Simulation summary

Compound & Space group & Case & experiment & Theory & Remark & Result \\
\hline
InAlSb2 & R3m & (11-20) surface, 4.5 Å film & - & HSE06@PBE & - & ionization potential 5.3 eV \\
CaZnF4 & I41/a & Va_Ca^{×} center, 24-site supercell & - & PBEsol & - & net spin moment of the cell 2 μB; largest spin moment on one atom 0.206 μB \\
Heusler LiAg2Sn & Fm-3m & (110) surface, 9.3 Å film & - & PBEsol & - & mean distance to the nearest neighbour 2.774 Å; distance between the film's outermost nuclei 7.703 Å; shortest distance between two atoms 2.754 Å \\
InAl5Sb6 & P2 & Hg_Al center (site 3 of 3), sublattice concentration 1/10 & - & PBEsol & - & lattice constant a 6.221 Å; lattice constant b 6.217 Å; lattice constant c 9.927 Å; mean distance from the doped site to its 4 nearest neighbours 2.773 Å; change in volume per atom 0.854 % \\
HfNbTa6Si8 & Amm2 & - & - & rSCAN & - & density of states within about 0.4 eV of the Fermi level 0.403 states/eV per atom \\
Ga2AlAs2P & I-4m2 & Va_Ga^{×} center, 30-site supercell & - & PBE & doubtful: the moment doesn't fit the electron count, so bands are partly filled on this k-mesh & net spin moment of the cell 1.152 μB; largest spin moment on one atom 0.090 μB \\
AlGa5P6(0 1 0) surface & Cm & film thickness 5.8 Å & - & HSE06@PBE & - & calculated smallest direct gap 1.235 eV \\
Sb2Te3 & R-3m & sheet, 3 layers & - & LDA & - & electron affinity 4.6 eV \\
Hf2Nb3WN6 & P3m1 & Ta substituting for W, 1 in 4 & - & PBE & - & substitution energy -2.7 eV \\
NaBi & P4/mmm & - & - & PET-OMAD-S (machine-learned potential) & - & volume 28 Å³ per atom \\
Ga2AlInO6 & Cm & - & - & PBE+D3 & doubtful: it includes the strain energy of another functional's geometry & energy of mixing from GaAlO3 and GaInO3 in the Cm structure -12.89 meV/atom \\
NiFe & P-6m2 & Ni_Fe^{×} center, Ni-rich limit, 36-atom supercell & - & PBEsol & - & formation energy -0.2 eV \\
HfZrAu4 & C2/m & - & - & PBEsol & - & density of states within about 0.2 eV of the Fermi level 0.487 states/eV per atom \\
yttrium orthoniobate(0 0 1) surface & P2/c & film thickness 10.5 Å & - & HSE06@PBE & - & ionization potential 8.4 eV \\
AgAl3 & C2/m & Va_Al^{×} center (next to 3 Ag and 9 Al), 36-site supercell & - & PBE & - & density of states within about 0.4 eV of the Fermi level 0.380 states/eV per atom \\
SnGe2Te3(0 1 0) surface & Cm & film thickness 8.5 Å & - & HSE06@PBE & - & electron affinity 3.7 eV \\
Hf2Ti2NbN5 & Imm2 & Va_Hf^{×} center (site 1 of 2), 50-site supercell & - & r2SCAN & - & density of states within about 0.4 eV of the Fermi level 0.373 states/eV per atom \\
RuIrO4 & Cmmm & P_O center (next to 2 Ir and 1 Ru), -1.5% (100) epitaxial strain ({110} in tetragonal indexing), dopant fraction 1/16 & - & PBEsol & - & density of states within about 0.4 eV of the Fermi level 0.509 states/eV per atom \\
SiC & Cm & - & - & PBEsol & - & shortest distance between two atoms 1.526 Å \\
BiSb3S2Te4(0 1 0) surface & Cm & film thickness 8.3 Å & - & LDA & - & surface energy 0.4 J/m² \\
YScGa4N6 & Cm & C_N center (site 3 of 4), dopant: C, 16.7% & - & AM05 & doubtful & net spin moment of the cell 0.248 μB; largest spin moment on one atom 0.127 μB \\
Na6ZnSn2 & C2/m & - & volume 28.26 Å³/atom (293 K, diffraction) & PET-OMAD-S (machine-learned potential) & - & volume 28 Å³ per atom \\
MoW2N3 & R32 & Va_W^{×} center, 24-atom simulation cell, with respect to the elemental phases & - & revTPSS & doubtful: it includes the strain energy of another functional's geometry & formation energy -1.8 eV \\
RuCo2IrSi8 & Cmmm & - & - & PW91 & - & density of states within about 0.4 eV of the Fermi level 0.378 states/eV per atom \\